{"formula": "Cs2CdSn3Se8", "sg": "No. 19", "case": "on the r2SCAN+rVV10 structure", "xc": "PBE0", "calculated band gap [eV]": 2.67, "experiment": "band gap 2.16 eV (orthorhombic)"}
{"formula": "defect chalcopyrite HgGa2Se4", "sg": "I-4", "xc": "MS2", "volume [Å³ per atom]": 25.9}
{"formula": "Tl2Te3", "sg": "Cc", "case": "on the r2SCAN+rVV10 structure", "xc": "G₀W₀@r2SCAN", "calculated band gap [eV]": 0.79, "experiment": "Tl2Te3 (C2/c): band gap 0.7 eV"}
{"formula": "zinc-blende GaP", "sg": "F-43m", "case": "on the r2SCAN structure", "xc": "AFQMC", "cohesive energy [eV per atom]": 3.76, "experiment": "cohesive energy 165.6 kcal/mol (298 K)"}
{"formula": "orthopyroxene-type manganese metagermanate", "xc": "BLYP", "lattice constant a [Å]": 5.606, "lattice constant b [Å]": 19.705, "lattice constant c [Å]": 9.592, "experiment": "a = 5.477, b = 19.267, c = 9.248 Å (diffraction, on the paper's own axes)"}
{"formula": "monoclinic digallium triselenide", "case": "on the r2SCAN structure", "xc": "QSGW", "calculated least direct gap [eV]": 2.88, "experiment": "band gap 1.98 eV (β, 300 K, electrical)"}
{"formula": "KSb", "sg": "No. 14", "xc": "r2SCAN+D3", "calculated band gap [eV]": 0.97, "experiment": "band gap 0.9 eV"}
{"formula": "wurtzite zinc(II) oxide", "xc": "vdW-DF2", "longitudinal speed of sound [km/s]": 5.77, "transverse speed of sound [km/s]": 2.88, "Debye temperature [K]": 407, "experiment": "longitudinal speed of sound 5.96 km/s (Voigt-Reuss-Hill average of measured elastic constants), transverse speed of sound 2.86 km/s (298 K), Debye temperature 419 K (298 K, from elastic constants, sound velocities)"}
{"formula": "ScCu2", "sg": "I4/mmm", "xc": "BLYP", "energy of formation [eV per atom]": -0.33}
{"formula": "c-zirconium(IV) nitride", "xc": "B3LYP", "energy of formation [eV per atom]": -1.59}
{"formula": "ZnCr2O4", "sg": "Fd-3m", "xc": "PBE+D3", "lattice constant a [Å]": 8.330, "experiment": "a = 8.317 Å (cubic spinel, powder, 300 K, X-ray diffraction)"}
{"formula": "cubic calcium fluoride", "xc": "r2SCANh", "calculated band gap [eV]": 9.07, "experiment": "band gap 12.0 eV (approximate value)"}
{"formula": "chalcopyrite AgInSe2", "sg": "I-42d", "xc": "SCAN", "energy of formation [eV per atom]": -0.48, "experiment": "formation enthalpy -241.8 kJ/mol, or -0.6265 eV/atom"}
{"formula": "brannerite-type MgV2O6", "sg": "C2/m", "xc": "vdW-DF3-opt2", "energy of formation [eV per atom]": -2.63, "experiment": "formation enthalpy -2200 kJ/mol (298 K, Kubaschewski's thermochemical tables)"}
{"formula": "BiO(IO3)", "sg": "Pca21", "case": "on the r2SCAN+rVV10 structure", "xc": "G₀W₀@PBE", "calculated least direct gap [eV]": 3.92}
{"formula": "Nb2CAs MAX phase", "sg": "P63/mmc", "xc": "DFT-r2SCAN", "energy of formation [eV per atom]": -0.76}
{"formula": "tetragonal Nb5Ge3", "xc": "DFT-PBE", "net moment [μB per atom]": 0.00}
{"formula": "α-titanium aluminum carbide 312", "xc": "vdW-DF-cx", "longitudinal speed of sound [km/s]": 8.93, "transverse speed of sound [km/s]": 5.56, "Debye temperature [K]": 785, "experiment": "longitudinal speed of sound 8.88 km/s (polycrystal, ultrasonic pulse-echo), transverse speed of sound 5.44 km/s (312 MAX phase), Debye temperature 760 K (from elastic constants, elastic measurements)"}
{"formula": "MoOCl2", "sg": "C2/m", "xc": "DFT (LDA)", "spin moment of Mo [μB]": 0.00}
{"formula": "WB4 (tungsten tetraboride)", "sg": "No. 194", "xc": "vdW-DF3-opt2", "bulk modulus [GPa]": 299, "experiment": "WB4 (hexagonal hP10, P63/mmc): bulk modulus 262.5 GPa (single crystal, 295 K, single-crystal X-ray diffraction under pressure to 54 GPa)"}
{"formula": "alpha-cadmium phosphide", "sg": "No. 137", "xc": "PBE+D3", "energy of formation [eV per atom]": -0.02, "experiment": "formation enthalpy -113 kJ/mol (298 K)"}
{"formula": "hcp hafnium", "xc": "DFT-HSE06", "volume [Å³ per atom]": 22.8, "experiment": "volume 22.38 Å³/atom (diffraction)"}
{"formula": "CaGa2O4 (calcium gallate)", "sg": "No. 33", "xc": "BLYP", "volume [Å³ per atom]": 14.0, "experiment": "volume 12.69 Å³/atom (diffraction)"}
{"formula": "Sc2Co", "sg": "I4/mcm", "xc": "r2SCANh", "energy of formation [eV per atom]": -0.10, "experiment": "formation enthalpy -80.09 kJ/mol (powder, direct synthesis calorimetry)"}